According to r²SCAN, TaGdCa2O6 (Pc, #7) has a m_h* (9° from c*) of 4.9 m₀, an effective hole mass parallel to b of 8.0 m₀ and a valence-band hole effective mass at an angle of 9° to a of 11 m₀. At the r²SCAN level, Bi2WTi4 (I4/mcm, #140) shows an absolute value of the spin moment μ_S at the Ti site (SOC included) of 0.22 Bohr magnetons. At the r²SCAN level, Pd2PtSn2 (Cmc21) shows a real part of the dielectric constant at a wavelength of 633 nm of -2.6 and an ε″(633 nm) of 21. According to HSE06, BaSi7P10 (P1, #1) has a calculated minimum vertical gap between the valence and conduction bands of 1.49 eV and a calculated band gap in the presence of spin-orbit coupling of 1.38 eV. According to r²SCAN, GaCa2Si (P21/m, #11) has a real part of the dielectric constant at a wavelength of 633 nm of 7.6 and an ε″(633 nm) of 17. At the HSE06 level, manganese ferrocyanide (Mn2Fe(CN)6) (P-31m, #162) shows a calculated bandgap of 4.89 eV. According to r²SCAN, InBiF6 (R-3, #148) has an electron density-of-states effective mass of 0.88 m₀, a N_C (300 K) of 2.1e+19 per cm³, a ΔE to next CB of 1.78 eV, an effective mass of holes of 1.8 m₀, a hole density-of-states effective mass of 4.8 m₀ and a N_v at 300 K of 2.6e+20 per cm³. According to r²SCAN, LaPd2Sb2 (P4/nmm) has a bare intraband plasma frequency ħω_p of 3.89 eV, a minimum Drude plasma frequency over polarization directions of 3.20 eV, a position of the lowest plasmon resonance of 11.82 eV, a solar absorptance α_s (opaque) of 45 %, a luminous transmittance of a 10 nm thick film of 28 % and a bandwidth of hyperbolic dispersion of 0.00 eV. According to r²SCAN, Pt2Fe3 (P4/mmm, #123) has an interband imaginary permittivity ε″ at 3 eV of 17 and an interband imaginary permittivity ε″ at 5 eV of 6.9. According to r²SCAN, SnSrGe (P3m1, #156) has an intensity reflection coefficient at 450 nm of 50 %, an intensity reflection coefficient at 550 nm of 50 %, an intensity reflection coefficient at 633 nm of 49 % and an intensity reflection coefficient at 650 nm of 48 %. At the r2SCAN+rVV10 level, Sn2HgBr6 (C2/m, #12) shows a centre of gravity of the occupied Br 4p states with respect to the top of the valence band of -2.10 eV. According to HSE06, honeycomb layered Co2Na3SbO6 has a max. abs. magnetic moment per Co atom (within atomic spheres) of 2.64 Bohr magnetons. In the lab, it shows an ordered moment of 1.79 μB (for Co, 1.5 K, neutron powder diffraction). At the r²SCAN level, La2Au3Ge (Fmmm) shows a product of resistivity and electron mean free path along the least favourable axis of 27.6 ×10⁻¹⁶ Ω m². According to r²SCAN, CaCuGeO4·H2O (P21/c, #14) has a V/N of 11.1 Å³/atom. At the r2SCAN+U+rVV10 level, CuLiNa2Br5 (Cmc21, #36) shows a main component V_zz of the EFG tensor at Li of -0.04 ×10²¹ V/m², a Li-site field-gradient asymmetry parameter of 0.39, a Li quadrupolar coupling constant C_Q (absolute value) of 0.039 MHz, a highest Li NQR frequency of 0.020 MHz, a main component V_zz of the EFG tensor at Cu of 14.9 ×10²¹ V/m² and a Cu-site field-gradient asymmetry parameter of 0.28. At the r²SCAN level, Au5Pd6La (Immm, #71) shows an average Bader volume of La of 17.5 Å^3, an average Bader volume of Pd of 16.2 Å^3 and an average Bader volume of Au of 18.5 Å^3.